Simulation summary

With r2SCAN, we obtain for Co$_3$Ga$_2$In$_2$ (R$\bar{3}$m) (biaxial ε$_∥$ = +0.75%, (10$\bar{1}$0) plane) a cell length c of 19.80 Å, a density ρ of 8.695 g/cm3, a mean NN distance of 2.450 Å, a shortest In–neighbor distance in the first coordination shell of 2.552 Å, a distance from indium to the furthest atom in its first coordination sphere of 3.187 Å and a (10$\bar{1}$0) out-of-plane strain of -0.635 %.
Calculations on Ta$_4$N$_5$ (I4/m) (biaxial ε$_∥$ = -2%, (100) plane) with r2SCAN yield a cell length c of 4.186 Å, a density ρ of 13.43 g/cm3, a mean NN distance of 2.079 Å, a shortest Ta–neighbor distance in the first coordination shell of 2.051 Å, a distance from tantalum to the furthest atom in its first coordination sphere of 2.226 Å and a (100) out-of-plane strain of 1.217 %. When unstrained Ta4N5 (I4/m) is measured, a = 6.835, c = 4.272 Å.
Calculations on KTlInTiCl$_6$ (R3) (biaxial ε$_∥$ = +2%, (11$\bar{2}$0) plane) with HSE06 yield a cell length c of 17.83 Å, a density ρ of 3.253 g/cm3, a mean NN distance of 2.653 Å, a shortest K–neighbor distance in the first coordination shell of 3.186 Å, a distance from potassium to the furthest atom in its first coordination sphere of 3.330 Å and a (11$\bar{2}$0) out-of-plane strain of -1.979 %.
With r2SCAN, we obtain for Nb$_4$GaC$_2$ (R$\bar{3}$m) (uniaxial strain ε = -1% along [11$\bar{2}$0]) a cell length c of 35.45 Å, a density ρ of 7.721 g/cm3, a mean NN distance of 2.273 Å, a shortest Ga–neighbor distance in the first coordination shell of 2.841 Å, a distance from gallium to the furthest atom in its first coordination sphere of 3.137 Å and a mean transverse strain ε$_{trans}$ of 0.289 %.
Calculations on UCoP$_2$ (P4/nmm) with PBEsol (remark: doubtful) yield a cell length c of 9.081 Å.
Calculations on Fe$_6$CN$_2$ (P$\bar{3}$1m) (pressurized to 20 GPa) with PBEsol yield a cell length c of 4.304 Å, a density ρ of 8.231 g/cm3, a mean NN distance of 1.853 Å, a shortest N–neighbor distance in the first coordination shell of 1.852 Å, a distance from nitrogen to the furthest atom in its first coordination sphere of 1.852 Å and a ΔV/V$_0$ of -7.157 %.
With r2SCAN, we obtain for ordered W$_{0.75}$Mo$_{0.25}$O$_3$ (I4mm) (uniaxial strain ε = +1.2% along [100]) a cell length c of 7.916 Å, a density ρ of 6.163 g/cm3, a mean NN distance of 1.826 Å, a shortest Mo–neighbor distance in the first coordination shell of 1.725 Å, a distance from molybdenum to the furthest atom in its first coordination sphere of 1.916 Å and a mean transverse strain ε$_{trans}$ of -0.252 %.
Calculations on Ca$_2$Cu$_2$ZnO$_2$S$_2$ (I4/mmm) (biaxial ε$_∥$ = -3%, (100) plane) with r2SCAN yield a cell length c of 16.57 Å, a density ρ of 4.857 g/cm3, a mean NN distance of 2.221 Å, a shortest O–neighbor distance in the first coordination shell of 1.901 Å, a distance from oxygen to the furthest atom in its first coordination sphere of 2.002 Å and a (100) out-of-plane strain of 2.182 %.
With rev-vdW-DF2, we obtain for NaH$_2$I (P2$_1$/m) (remark: doubtful) a cell length c of 9.684 Å and a mean NN distance of 1.853 Å.
With HSE06, we obtain for stannite Cu2CdSnS4 (I-42m) (+1% uniaxial strain along [100]) a cell length c of 10.87 Å, a density ρ of 4.682 g/cm3, a mean NN distance of 2.379 Å, a shortest Cu–neighbor distance in the first coordination shell of 2.344 Å, a distance from copper to the furthest atom in its first coordination sphere of 2.345 Å and a mean transverse strain ε$_{trans}$ of -0.402 %. When unstrained Cu2CdSnS4 (I-42m) is measured, a = 5.586, c = 10.83 Å (298 K). When unstrained Cu2CdSnS4 (tetragonal, I-42m) is measured, the density is 4.77 g/cm³ (X-ray density).
With PBEsol, we obtain for InAlS$_3$ (P6$_3$/mmc) (biaxial ε$_∥$ = +2%, (10$\bar{1}$0) plane) a cell length c of 15.51 Å, a density ρ of 3.802 g/cm3, a mean NN distance of 2.427 Å, a shortest S–neighbor distance in the first coordination shell of 2.261 Å, a distance from sulfur to the furthest atom in its first coordination sphere of 2.679 Å and a (10$\bar{1}$0) out-of-plane strain of -2.118 %.
With r2SCAN, we obtain for NbRu$_2$Al (P4/mmm) (biaxial ε$_∥$ = -1%, (100) plane) a cell length c of 6.010 Å, a density ρ of 9.278 g/cm3, a mean NN distance of 2.646 Å, a shortest Al–neighbor distance in the first coordination shell of 2.636 Å, a distance from aluminum to the furthest atom in its first coordination sphere of 2.636 Å and a (100) out-of-plane strain of 0.749 %.
With r2SCAN+rVV10, we obtain for C$_7$H$_{10}$Se$_5$ (P1) (remark: doubtful) a cell length c of 7.232 Å.
Calculations on Pt2Si3 (P63/mmc) (+3% biaxial strain in the (10-10) plane) with r2SCAN yield a cell length c of 12.38 Å, a density ρ of 9.630 g/cm3, a mean NN distance of 2.474 Å, a shortest Pt–neighbor distance in the first coordination shell of 2.433 Å, a distance from platinum to the furthest atom in its first coordination sphere of 2.793 Å and a (10$\bar{1}$0) out-of-plane strain of -3.068 %. In experiments on Pt2Si3 (P63/mmc), a = 3.841, c = 11.924 Å (film, X-ray diffraction).
Calculations on ZnSc$_4$As$_4$S (R3m) (uniaxial strain ε = -1.5% along [11$\bar{2}$0]) with r2SCAN yield a cell length c of 52.57 Å, a density ρ of 3.597 g/cm3, a mean NN distance of 2.539 Å, a shortest As–neighbor distance in the first coordination shell of 2.398 Å, a distance from arsenic to the furthest atom in its first coordination sphere of 2.658 Å and a mean transverse strain ε$_{trans}$ of 0.560 %.
Calculations on CaLiGa$_3$ (I$\bar{4}$m2) (uniaxial strain ε = -1.5% along [100]) with r2SCAN yield a cell length c of 11.03 Å, a density ρ of 4.431 g/cm3, a mean NN distance of 2.662 Å, a shortest Ga–neighbor distance in the first coordination shell of 2.484 Å, a distance from gallium to the furthest atom in its first coordination sphere of 2.588 Å and a mean transverse strain ε$_{trans}$ of 0.325 %.
With r2SCAN, we obtain for CsKIn2F6 (R3) (+0.8% biaxial strain in the (10-10) plane) a cell length c of 15.66 Å, a density ρ of 4.324 g/cm3, a mean NN distance of 2.291 Å, a shortest F–neighbor distance in the first coordination shell of 2.089 Å, a distance from fluorine to the furthest atom in its first coordination sphere of 2.105 Å and a (10$\bar{1}$0) out-of-plane strain of -0.946 %.
Calculations on VNbO$_5$ (P4/nmm) (uniaxial strain ε = -0.75% along [100]) with r2SCAN+D3(BJ) yield a cell length c of 4.018 Å, a density ρ of 4.059 g/cm3, a mean NN distance of 1.778 Å, a shortest V–neighbor distance in the first coordination shell of 1.609 Å, a distance from vanadium to the furthest atom in its first coordination sphere of 1.609 Å and a mean transverse strain ε$_{trans}$ of 0.348 %.
With HSE06, we obtain for Be$_2$CuScTe$_4$ (Fmm2) a cell length c of 12.52 Å, a density ρ of 5.017 g/cm3 and a mean NN distance of 2.529 Å.
With PBEsol, we obtain for YFe$_2$Ge$_2$ (I4/mmm) (biaxial ε$_∥$ = +1.5%, (001) plane) (remark: doubtful) a cell length c of 9.709 Å. In experiments on unstrained YFe2Ge2 (I4/mmm), a = 3.966, c = 10.43 Å (polycrystal, powder X-ray diffraction).
With HSE06+D3, we obtain for C$_5$N$_4$ (R3c) (biaxial ε$_∥$ = +2%, (11$\bar{2}$0) plane) a cell length c of 11.81 Å, a density ρ of 1.378 g/cm3, a mean NN distance of 1.185 Å, a shortest N–neighbor distance in the first coordination shell of 1.148 Å, a distance from nitrogen to the furthest atom in its first coordination sphere of 1.148 Å and a (11$\bar{2}$0) out-of-plane strain of -0.281 %. In the lab, unstrained C5N4 (R3c) shows a = 9.062, c = 11.625 Å.
With HSE06, we obtain for K6AsBi (P-6m2) (-0.5% biaxial strain in the (10-10) plane) a cell length c of 10.59 Å, a density ρ of 2.600 g/cm3, a mean NN distance of 3.436 Å, a shortest Bi–neighbor distance in the first coordination shell of 3.466 Å, a distance from bismuth to the furthest atom in its first coordination sphere of 3.973 Å and a (10$\bar{1}$0) out-of-plane strain of 0.349 %.
Calculations on Sr$_2$Pd$_3$CuBi$_4$ (P$\bar{4}$m2) (uniaxial strain ε = -0.8% along [100]) with r2SCAN yield a cell length c of 11.15 Å, a density ρ of 9.126 g/cm3, a mean NN distance of 2.903 Å, a shortest Pd–neighbor distance in the first coordination shell of 2.713 Å, a distance from palladium to the furthest atom in its first coordination sphere of 2.803 Å and a mean transverse strain ε$_{trans}$ of 0.331 %.
Calculations on La$_2$Pt$_8$NiPd (P6/mmm) (biaxial ε$_∥$ = -2%, (10$\bar{1}$0) plane) with r2SCAN yield a cell length c of 16.96 Å, a density ρ of 15.57 g/cm3, a mean NN distance of 2.676 Å, a shortest Pd–neighbor distance in the first coordination shell of 2.664 Å, a distance from palladium to the furthest atom in its first coordination sphere of 2.686 Å and a (10$\bar{1}$0) out-of-plane strain of 2.093 %.
With PBEsol, we obtain for Mn$_3$Pt (P$\bar{4}$m2) (biaxial ε$_∥$ = +1.5%, (100) plane) a cell length c of 3.808 Å, a density ρ of 11.66 g/cm3, a mean NN distance of 2.573 Å, a shortest Mn–neighbor distance in the first coordination shell of 2.567 Å, a distance from manganese to the furthest atom in its first coordination sphere of 2.726 Å and a (100) out-of-plane strain of -1.109 %.
Calculations on C$_{16}$H$_{24}$Cl$_2$N$_2$O$_4$ (P$\bar{1}$) (biaxial ε$_∥$ = +2%, (001) plane) with HSE06+D3 (remark: doubtful: two programs disagree under rVV10) yield a cell length c of 10.12 Å. Experiment gives C16H24Cl2N2O4 (P-1) a = 5.124, b = 8.706, c = 10.451 Å (on the paper's own axes).
Calculations on Sc2SiSe (R-3m) (-1.5% uniaxial strain along [11-20]) with r2SCAN yield a cell length c of 19.43 Å, a density ρ of 3.974 g/cm3, a mean NN distance of 2.711 Å, a shortest Sc–neighbor distance in the first coordination shell of 2.686 Å, a distance from scandium to the furthest atom in its first coordination sphere of 2.809 Å and a mean transverse strain ε$_{trans}$ of 0.423 %.
Calculations on Hf$_2$GaN (R$\bar{3}$m) (uniaxial strain ε = -1% along [11$\bar{2}$0]) with r2SCAN yield a cell length c of 20.80 Å, a density ρ of 12.04 g/cm3, a mean NN distance of 2.386 Å, a shortest N–neighbor distance in the first coordination shell of 2.227 Å, a distance from nitrogen to the furthest atom in its first coordination sphere of 2.240 Å and a mean transverse strain ε$_{trans}$ of 0.268 %.
With PBEsol, we obtain for MoMnAs (P4/nmm) (uniaxial strain ε = +3% along [100]) a cell length c of 6.336 Å, a density ρ of 8.289 g/cm3, a mean NN distance of 2.508 Å, a shortest Mn–neighbor distance in the first coordination shell of 2.450 Å, a distance from manganese to the furthest atom in its first coordination sphere of 2.809 Å and a mean transverse strain ε$_{trans}$ of -1.273 %.
Calculations on CaPS$_3$ (R$\bar{3}$) (uniaxial strain ε = +4.5% along [1$\bar{1}$00]) with HSE06+D3 yield a cell length c of 19.77 Å, a density ρ of 2.230 g/cm3, a mean NN distance of 2.186 Å, a shortest Ca–neighbor distance in the first coordination shell of 2.837 Å, a distance from calcium to the furthest atom in its first coordination sphere of 2.966 Å and a mean transverse strain ε$_{trans}$ of -0.952 %.
Calculations on Ca$_3$Ga$_2$O$_6$ (I4/mmm) (uniaxial strain ε = -1% along [100]) with r2SCAN yield a cell length c of 19.05 Å, a density ρ of 4.359 g/cm3, a mean NN distance of 2.007 Å, a shortest O–neighbor distance in the first coordination shell of 1.860 Å, a distance from oxygen to the furthest atom in its first coordination sphere of 1.937 Å and a mean transverse strain ε$_{trans}$ of 0.467 %.
With r2SCAN, we obtain for BaRhIrSn$_2$ (I$\bar{4}$m2) (biaxial ε$_∥$ = +2.4%, (100) plane) a cell length c of 12.32 Å, a density ρ of 8.929 g/cm3, a mean NN distance of 2.809 Å, a shortest Ir–neighbor distance in the first coordination shell of 2.607 Å, a distance from iridium to the furthest atom in its first coordination sphere of 2.637 Å and a (100) out-of-plane strain of -1.830 %.